Sn2In2Te5 in P-3m1, No. 164, P-3m1-type order, 0% pairs of dissimilar atoms
functional: r2SCAN+rVV10
E_form: -0.33 eV atom⁻¹

ordered In0.8Al0.2P0.4Sb0.6 in Imm2, No. 44
functional: PET-MAD-S 1.6 (machine-learned potential)
remark: without LO-TO splitting
ω_max(Γ): 354 cm^-1

ZrIr2Si in Cmcm, No. 63, -2.25% biaxial strain parallel to (010), zero out-of-plane strain
functional: DFT (r2SCAN)
⟨dNN⟩: 2.482 Å
shortest Zr nearest-neighbour distance: 2.725 Å
maximum distance from Zr to its first-shell neighbors: 3.247 Å

BaNaSeF in P4/nmm
functional: hybrid DFT (HSE06)
remark: doubtful: it includes the strain energy of another functional's geometry
E_form: -2.52 eV atom⁻¹

In6WO12 in R-3, +3.6% uniaxial strain along [0001]
functional: DFT (r2SCAN)
mean lateral strain ε_lat: -1.120 %

Sc8AsPS4 in Amm2
functional: DFT (r2SCAN)
calculated bandgap energy: 0.00 eV

V4Fe5Ge in P4/mmm, No. 123
functional: DFT (r2SCAN)
remark: doubtful
reflectance (589 nm): 50.66 %

Sr2CuN2O8 in C2/m, No. 12
functional: HLE17
maximum local spin moment: 0.515 Bohr magnetons

SrAg6Si2 in P4/mmm, No. 123, cell parameters taken from CaAg6Si2
functional: DFT (PBEsol)
electronic DOS in a window of about ±0.2 eV centered on the Fermi energy: 0.290 states/eV per atom
elastic constant C11: 162.9 GPa
elastic constant C13: 97.60 GPa
elastic constant C44: 61.50 GPa

VZnCd2 in P4/mmm
functional: DFT (PBEsol)
E_form: 0.21 eV atom⁻¹

Sm3VBi5 in P63/mcm
functional: DFT (PBE)
E_form: -0.53 eV atom⁻¹

Cd3PbS4 in Pm-3m
functional: DFT-LDA
VRH Poisson's ratio: 0.298
longitudinal sound velocity vl (polycrystalline): 4.426 km/s
transverse wave speed cT in a polycrystalline solid: 2.372 km/s
Debye temperature (elastic): 287.0 K

Pb2HgSe3 in Immm, No. 71
functional: DFT (r2SCAN)
E_form: -0.47 eV atom⁻¹

Y2C3N6 in C2/m, No. 12, (001) biaxial strain, ε = +1.2%
functional: DFT (r2SCAN)
maximum distance from C to its first-shell neighbors: 1.242 Å
out-of-plane strain normal to (001): -0.415 %

V2MoS4Se2 in P-6m2, No. 187
functional: DFT-LDA
magnetization M: 0.14 Bohr magnetons per atom

RuAg2Cu3 in P3m1, No. 156
functional: WC
remark: doubtful: it includes the strain energy of another functional's geometry
E_form: 0.24 eV atom⁻¹

Ni3In2Se2 shandite, (0001) biaxial strain, ε = +1%
functional: PBEsol+DMFT
largest long-lived d-shell local moment in the paramagnetic state: 0.067 Bohr magnetons
largest equal-time local magnetic moment of any d shell: 0.982 Bohr magnetons
mass enhancement m*/m: 1.310

Sr2FeZnO6 in Fm-3m, No. 225, external pressure of 3 GPa
functional: DFT (r2SCAN)
electronic DOS in a window of about ±0.2 eV centered on the Fermi energy: 0.420 states/eV per atom
spin polarization ratio near the Fermi energy: -90.29 %
maximum local spin moment: 2.482 Bohr magnetons

ordered Mg2Cd0.5Hg0.5BeSe4 in Pm, No. 6
functional: PET-MAD-S 1.6 (machine-learned potential)
Voigt–Reuss–Hill shear modulus: 19.01 GPa
Young's modulus (Voigt–Reuss–Hill average): 50.62 GPa
VRH Poisson's ratio: 0.331
longitudinal sound velocity vl (polycrystalline): 4.113 km/s
transverse wave speed cT in a polycrystalline solid: 2.066 km/s
Debye temperature (elastic): 236.9 K

ordered GeSe0.25Te0.75 in Pmc2_1, No. 26
functional: HSE03
calculated bandgap energy: 0.59 eV

Ga4N2PAs in Pmm2, No. 25
functional: vdW-DF-cx
calculated bandgap energy: 0.00 eV

cubic Laves phase PuNi2
functional: DFT (r2SCAN)
electronic DOS in a window of about ±0.2 eV centered on the Fermi energy: 1.351 states/eV per atom
spin polarization ratio near the Fermi energy: 68.00 %
maximum local spin moment: 5.205 Bohr magnetons

Ti3TaCo4Si4 in Pmm2, No. 25
functional: MACE-MPA-0 (machine-learned potential)
lowest zone-centre optic mode frequency (negative when imaginary): 62.23 cm^-1

MnCoCd2 in P4/mmm, No. 123
functional: rVV10
lowest zone-centre optic mode frequency (negative when imaginary): 96.49 cm^-1

Pb3Hg2S5 in R3m, No. 160
functional: TM
remark: doubtful: it includes the strain energy of another functional's geometry
E_form: -0.38 eV atom⁻¹

Rb2MnFeC6N6 in Fm-3m
functional: DFT (PBEsol)
calculated bandgap energy: 0.00 eV

Mn3Sn in Pm-3n, No. 223
functional: r2SCAN+rVV10
remark: not the ground state
magnetization M: 2.82 Bohr magnetons per atom

CdZrN2 in I41/amd, +0.5% uniaxial strain along [001]
functional: hybrid DFT (HSE06)
mean lateral strain ε_lat: -0.133 %

MnFe4PdCo2 in Pmmm, No. 47
functional: DFT (PBEsol)
V/N: 11.6 Å^3/atom

KCN in R3m, No. 160, external pressure of 10 GPa
functional: hybrid DFT (HSE06)
electron effective mass m*: 0.70 m_0

stibnite Sb2S3, (100) biaxial strain, ε = +1.5%
functional: r2SCAN+D3(BJ)
a-axis length: 11.30 Å
cell parameter along the b axis: 3.893 Å
unit-cell edge length c: 11.32 Å
density: 4.531 g cm⁻³
⟨dNN⟩: 2.502 Å
shortest S nearest-neighbour distance: 2.463 Å
expt.: Sb2S3 (Pnma): a = 11.292, b = 3.828, c = 11.205 Å (128 K, diffraction, on the paper's own axes); unstrained Sb2S3 (Pnma): density 4.64 g/cm³ (288 to 298 K)

WAl2Mo2C5 in R3m
functional: PET-OMAD-S (machine-learned potential)
bulk modulus: 260 GPa